- Sn₃Ge₃Si₈ [P1], neutral native Sn interstitial, 42-atom cell, chemical potentials of the pure elements: PBEsol formation energy 2.5 eV
- Nb₂Au (100) surface [P4/nmm], 10.1 Å thick: HSE06 work function 3.7 eV
- Y₆In₂N [Fm-3m]: PET-OMat-S (machine-learned potential) volume 26 Å³/atom
- Ti₄Fe₅Al [P4/mmm]: r2SCAN lattice constant a 2.924 Å, lattice constant c 14.54 Å
- Cs₂KMoBr₄Cl₂ [I4/mmm]: PBEsol volume 34 Å³/atom
- MgLaCoAl₂ [P4/mmm], Cu substituting for Co, 1 of 8 replaced: r²SCAN+rVV10 substitution energy 0.9 eV
- Mn₅BeTe₆ [Cm]: HSE06 (remark: not the ground state) magnetic moment 2.1 μB/atom
- Ti₃Pt₂NiGe₃ (11-20) surface [P3m1], 8.2 Å thick: r²SCAN+rVV10 ionization potential 4.4 eV
- HfGaAl [P4/nmm], Si substituting for Ga, 1 of 8 replaced: r2SCAN lattice constant a 3.847 Å, lattice constant c 6.991 Å, mean distance from the doped site to its 9 nearest neighbours 2.712 Å, change in volume per atom -0.457 %
- beta-NaS: SevenNet-0 (machine-learned potential) formation energy -0.8 eV/atom [experiment: formation enthalpy = -398 kJ/mol for Na2S2 (powder, 298.15 K, experimental value quoted from the National Bureau of Standards tables)]
- Ti₄Ru₂NiAl₉ [P4mm]: optB88-vdW density of states within about 0.4 eV of the Fermi level 0.689 states/eV per atom
- RbCuZnS₂ [Cmme]: r2SCAN electron effective mass 0.41 m_e
- Pd4CuIn [C2/m], (010) surface, 7.6 Å film: HSE06 work function 4.7 eV
- Y₂CBr₂ [R-3m], atomically thin sheet, 3-layer-thick film: HSEsol+SOC computed band gap 1.5 eV
- FeSbSe (010) surface [P2₁/c], 12.1 Å thick: HSE06 electron affinity 4.3 eV
- BaAg3In4 [P4/mmm], Al substituting for In, 12.5% Al: PBEsol density of states within about 0.4 eV of the Fermi level 0.456 states/eV per atom
- LiCdInSe3 [Cm], (010) surface, 10.5 Å film: r2SCAN electron affinity 4.0 eV
- CoNi₂ (100) surface [C2/c], 8.0 Å thick: HSE06 magnetic moment 1.2 μB/atom
- Mg3LaY2Ag3 [Amm2]: r2SCAN density 5.404 g/cm³, mean distance to the nearest neighbour 2.930 Å, lattice constant a 4.022 Å, lattice constant b 13.70 Å, lattice constant c 7.956 Å, mean distance from La to its 11 nearest neighbours 3.363 Å
- Ti₂In₂N [R-3m]: PET-OMAD-S (machine-learned potential) elastic constant C44 74.32 GPa, Poisson's ratio (Hill average) 0.235, longitudinal speed of sound in a polycrystal 5.433 km/s, transverse speed of sound in a polycrystal 3.197 km/s, elastic Debye temperature 418.3 K
- Pt₄NiAu (101) surface [P4/mmm], 10.7 Å thick: r²SCAN+rVV10 density of states within about 0.2 eV of the Fermi level 0.850 states/eV per atom, spin polarisation near the Fermi level -15.47 %, largest spin moment on one atom 1.244 μB
- Cu₄CrSe₄ [I-42m], neutral Cu antisite on the Se site, 36-atom cell, chemical potentials of the pure elements: SevenNet-l3i5 (machine-learned potential) formation energy 2.4 eV
- Co2Ni3As2 [Ibam], (010) surface, 11.0 Å film: PBEsol surface energy 2.3 J/m2
- WMn₂Ga (110) surface [P4/mmm], 4.2 Å thick: r2SCAN (remark: doubtful) surface energy 1.8 J/m2